DFT results

BiInAsSb in R3m, (11-20) surface, 4.1 Å film by DFT-r2SCAN => theoretical smallest direct gap 0.557 eV
rhombohedral SnSb<sub>2</sub>Te<sub>4</sub> in R-3m, No. 166, 2D form, 2-layer by DFT-HSE06 => theoretical smallest direct gap 0.550 eV
β-gallium(II) sulfide, 2D form, 4-layer by r2SCAN+D3(BJ) => theoretical smallest direct gap 2.477 eV; vs measured: bulk GaS (P63/mmc): smallest direct gap = 2.92 eV (modulated reflectance at room temperature)
wurtzite gallium phosphide(10-10) surface in P6<sub>3</sub>mc, No. 186, 6.7 Å thick by HSE06@PBE => theoretical smallest direct gap 2.371 eV; vs measured: GaP (wurtzite, P63mc): band gap = 2.13 eV (nanostructure, 4 K)